Calculated properties

SnSiGe2 [R3m] by PBEsol → lattice constant a 4.121 Å, lattice constant c 20.27 Å, density 4.882 g/cm³, mean distance to the nearest neighbour 2.464 Å, shortest distance between two atoms other than H 2.396 Å
Pt3ZrSi4 [Pm], As atom occupying a Si lattice site (AsSi) (site 3 of 4), substituted fraction x = 1/16 by r2SCAN → lattice constant a 5.693 Å, lattice constant b 3.666 Å, lattice constant c 6.285 Å, mean distance from the doped site to its 8 nearest neighbours 2.769 Å, change in volume per atom 0.987 %
orthorhombic perovskite strontium zirconium oxide [Pnma] by PBEsol → lattice constant a 5.816 Å, lattice constant b 8.163 Å, lattice constant c 5.758 Å, density 5.512 g/cm³, mean distance to the nearest neighbour 2.173 Å, shortest distance between two atoms 2.093 Å; vs experiment: a = 5.817, b = 8.205, c = 5.796 Å (quoted experiment, on the paper's own axes), density = 5.46 g/cm³ (orthorhombic-I perovskite, 298 K, theoretical density)
GePbCSn [R3m], Ga atom occupying a Ge lattice site (GaGe), 25% Ga substitution by rev-vdW-DF2 → lattice constant a 4.015 Å, lattice constant c 20.74 Å, mean distance from the doped site to its 4 nearest neighbours 2.641 Å, change in volume per atom -0.469 %
LaYO3 (lanthanum yttrium oxide) [P3m1] by LDA → lattice constant a 3.757 Å, lattice constant c 5.829 Å
Mn2Co [Fmmm] by PBEsol → lattice constant a 2.679 Å, lattice constant b 3.958 Å, lattice constant c 12.00 Å, density 8.810 g/cm³, mean distance to the nearest neighbour 2.371 Å, shortest distance between two atoms 2.362 Å
BiTeF [P63mc], I atom occupying a Te lattice site (ITe), substituted fraction x = 1/8 by r2SCAN+D3(BJ) → lattice constant a 4.178 Å, lattice constant c 10.75 Å, mean distance from the doped site to its 3 nearest neighbours 3.192 Å, change in volume per atom 0.353 %
Bi2Mg2Ca [P-3m1] by r2SCAN → lattice constant a 4.747 Å, lattice constant c 7.705 Å; vs experiment: a = 4.724, c = 7.651 Å (173 K, diffraction)
ZnHgSe2 [R3m], In atom occupying a Hg lattice site (InHg), biaxial ε_∥ = -1% in (0001) ({111} in cubic indices), 1/7 substitution by PBEsol → lattice constant a 4.108 Å, lattice constant c 20.88 Å, mean distance from the doped site to its 4 nearest neighbours 2.605 Å, change in volume per atom 0.727 %
palmierite-type Sr3P2O8 by PBE → lattice constant a 5.461 Å, lattice constant c 20.03 Å; vs experiment: a = 5.39 Å (single crystal, single-crystal diffraction)
WTaTe4 [P-6m2], Ga atom occupying a W lattice site (GaW), substituted fraction x = 1/4 by rev-vdW-DF2 → lattice constant a 3.702 Å, lattice constant c 13.33 Å, mean distance from the doped site to its 6 nearest neighbours 2.819 Å, change in volume per atom -0.380 %
Be2Cd3S5 [Cm], Br atom occupying a S lattice site (BrS) (site 5 of 5), substituted fraction x = 1/15 by PBE → lattice constant a 6.683 Å, lattice constant b 3.859 Å, lattice constant c 16.89 Å, mean distance from the doped site to its 4 nearest neighbours 2.829 Å, change in volume per atom 2.087 %
GaInAsSb [P3m1], Se atom occupying a Sb lattice site (SeSb), substituted fraction x = 1/9 by PBE → lattice constant a 4.382 Å, lattice constant c 7.141 Å, mean distance from the doped site to its 4 nearest neighbours 2.713 Å, change in volume per atom -0.230 %
Co4SiGe3 [R3], Sb atom occupying a Si lattice site (SbSi), substituted fraction x = 1/4 by PBE → lattice constant a 6.555 Å, lattice constant c 8.008 Å, mean distance from the doped site to its 13 nearest neighbours 2.731 Å, change in volume per atom 2.679 %
SiSn [Fm-3m] by PBE → lattice constant a 5.651 Å, density 5.404 g/cm³, mean distance to the nearest neighbour 2.825 Å, mean distance from Sn to its 6 nearest neighbours 2.825 Å
Nb2CS2, 2D sheet by PBEsol → lattice constant a 3.240 Å, height between the outermost atoms 5.642 Å
NiFeB2 [Pmn21] by PBE → lattice constant a 3.073 Å, lattice constant b 5.200 Å, lattice constant c 3.964 Å, density 7.140 g/cm³, mean distance to the nearest neighbour 1.967 Å, shortest distance between two atoms 1.845 Å
TiS2 (titanium(IV) sulfide) [P-3m1] by PBE+D3(BJ) → lattice constant a 3.357 Å, lattice constant c 5.512 Å, density 3.458 g/cm³, mean distance to the nearest neighbour 2.408 Å, mean spacing of the layers 5.512 Å; vs experiment: a = 3.408, c = 5.7 Å (hexagonal), density = 3.22 g/cm³ (hexagonal)
MgMn2O4 (magnesium manganite) [Fddd], Sn atom occupying a Mn lattice site (SnMn), substituted fraction x = 1/8 by PBEsol → lattice constant a 8.142 Å, lattice constant b 8.264 Å, lattice constant c 9.178 Å, mean distance from the doped site to its 4 nearest neighbours 2.065 Å, change in volume per atom 2.830 %
ReMoS2Te2 [Imm2], N atom occupying a S lattice site (NS) (next to 1 Mo and 2 Re), 25% N substitution by r2SCAN → lattice constant a 6.999 Å, lattice constant b 7.281 Å, lattice constant c 10.27 Å, mean distance from the doped site to its 3 nearest neighbours 1.997 Å, change in volume per atom -1.677 %
Al2Cu [P-3m1] by PBE → lattice constant a 2.859 Å, lattice constant c 6.256 Å
Ge3Si3N8 [Pm] by PBEsol → lattice constant a 7.822 Å, lattice constant b 2.994 Å, lattice constant c 7.829 Å
Ti2SSe3 [P3m1], Ta atom occupying a Ti lattice site (TaTi) (next to 6 Se), substituted fraction x = 1/8 by PBE+D3(BJ) → lattice constant a 3.409 Å, lattice constant c 12.19 Å, mean distance from the doped site to its 6 nearest neighbours 2.574 Å, change in volume per atom 0.194 %
Al6As4SbP [C222], Te atom occupying an As lattice site (TeAs) (site 2 of 2), 25% Te substitution by r2SCAN → lattice constant a 5.795 Å, lattice constant b 17.32 Å, lattice constant c 5.837 Å, mean distance from the doped site to its 4 nearest neighbours 2.739 Å, change in volume per atom 4.128 %